First-principles data

tetragonal CuLi3O3 [P4_2/mnm, tetragonal] by r²SCAN -> formation energy -1.33 eV atom⁻¹
rhombohedral B4NScY2 [R3m, rhombohedral] by r²SCAN -> bulk modulus K 175 GPa
V3S4 [C2/m] by r²SCAN -> max. atomic moment 1.84 μ_B, net magnetization 0.00 T, modulus of the electron spin polarization P(EF) 0.0 %, ferromagnetic stabilization energy relative to the lowest competing magnetic order -107 meV per magnetic atom
rhombohedral AsFe4 [R-3m, rhombohedral] by r²SCAN -> total magnetic moment per atom 2.10 μB/atom
orthorhombic AsBiPdRb2 [Ama2, orthorhombic] by r²SCAN -> mass density 5.39 g/cc, formation energy with respect to competing phases 12 meV atom⁻¹, cohesive energy 2.69 eV atom⁻¹
RbLuHf2O6 [Ima2] by r²SCAN+rVV10 -> total magnetic moment per atom 0.00 μB/atom
orthorhombic IrRhY [Imma, orthorhombic] by r²SCAN -> total magnetic moment per atom 0.00 μB/atom
NaCu3Te2 [R-3m] by HSE06 -> computed band gap Eg 1.03 eV
monoclinic Cd2O7PV [P2_1, monoclinic] by r²SCAN+U -> modulus of elasticity in shear 27 GPa, Young's modulus E 70 GPa
hexagonal AsSbY2 [P6_3/mmc, hexagonal] by the RPA on formation and cohesion (on PBEsol's orbitals) -> E_f (RPA) -1.48 eV atom⁻¹, RPA cohesive energy 4.88 eV atom⁻¹
tetragonal FeO6RhSr2 [I4/mmm, tetragonal] by r²SCAN -> cell volume per atom 11.8 Å³ per atom
tetragonal Al2GaMn4Ta [I4/mmm, tetragonal] by r²SCAN -> total magnetic moment per atom 1.50 μB/atom
monoclinic Lu2O5S [Cc, monoclinic] by r²SCAN -> cell volume per atom 12.1 Å³ per atom
BaLaFeO3 [R-3m] by r²SCAN+U -> mass density 5.48 g/cc
cubic CrF6KPd [F-43m, cubic], element: Pd by r²SCAN+U (U by linear response) -> r2SCAN+U band gap (on-site term only, from r2SCAN linear response) 4.90 eV
α-C3Mg2 by HSEsol -> formation energy 0.17 eV atom⁻¹; vs experimental value: formation enthalpy = 79.5 kJ/mol (298 K)
monoclinic Fe3K2NaSe4 [C2, monoclinic] by r²SCAN -> total magnetic moment per atom 0.00 μB/atom
orthorhombic Br4Cs4PbS [Pmm2, orthorhombic] by r²SCAN+rVV10 -> mass density 4.98 g/cc, formation energy with respect to competing phases 44 meV atom⁻¹, cohesive energy 3.26 eV atom⁻¹
rhombohedral CaS2Ti [R-3m, rhombohedral] by HSE06 -> computed band gap Eg 1.25 eV
SrSiN2 [Fd-3m] by r²SCAN+rVV10 -> mass density 4.12 g/cc, formation energy with respect to competing phases 394 meV atom⁻¹, cohesive energy 5.15 eV atom⁻¹
orthorhombic MnTiV [Imma, orthorhombic] by PBEsol -> formation energy -0.23 eV atom⁻¹
trigonal Ba3Nb2O9Sr [P321, trigonal] by r²SCAN -> mass density 5.89 g/cc, formation energy with respect to competing phases 5 meV atom⁻¹, cohesive energy 6.27 eV atom⁻¹
Sb2O3 [Cmc21] by r²SCAN+D4 -> computed band gap Eg 3.27 eV; vs experimental value: Sb2O3 (senarmontite, Fd-3m): band gap = 4.2 eV
hexagonal CoGeH2Y [P-6m2, hexagonal] by r²SCAN+rVV10 -> cell volume per atom 11.9 Å³ per atom
tetragonal Ga2Te5 [I4/m, tetragonal] by r²SCAN+rVV10 -> mass density 5.86 g/cc, cohesive energy 2.94 eV atom⁻¹; vs experimental value: density = 5.85 g/cm³ (tetragonal)
LiNiZn2 [Fm-3m] by r²SCAN -> cell volume per atom 12.2 Å³ per atom
monoclinic Li2O7V3 [C2/m, monoclinic] by r²SCAN+U -> cell volume per atom 10.0 Å³ per atom
orthorhombic AlK2LiP2 [Ibam, orthorhombic] by DD-r²SCANH -> computed band gap Eg 3.26 eV
trigonal F6HfLi2 [P-31m, trigonal] by HSE06 -> cell volume per atom 11.1 Å³ per atom; vs experimental value: volume = 11.06 Å³/atom (293 K, diffraction)
SrNi5Si3 [Cmcm] by r²SCAN -> total magnetic moment per atom 0.00 μB/atom
LiCa2Pt3 [R-3m] by rev-vdW-DF2 -> formation energy -0.91 eV atom⁻¹
orthorhombic BFMg2O3 [Pnma, orthorhombic] by PBE0 -> computed minimum direct energy gap 7.30 eV, mass density 3.08 g/cc, formation energy with respect to competing phases 5 meV atom⁻¹